| Crystal | Theory | Volume [Å³ per atom] | experiment |
|---|---|---|---|
| cubic K2GeF6 | SevenNet-l3i5 (machine-learned potential) | 16.3 | K2GeF6 (P-3m1): volume 14.13 Å³/atom (diffraction) |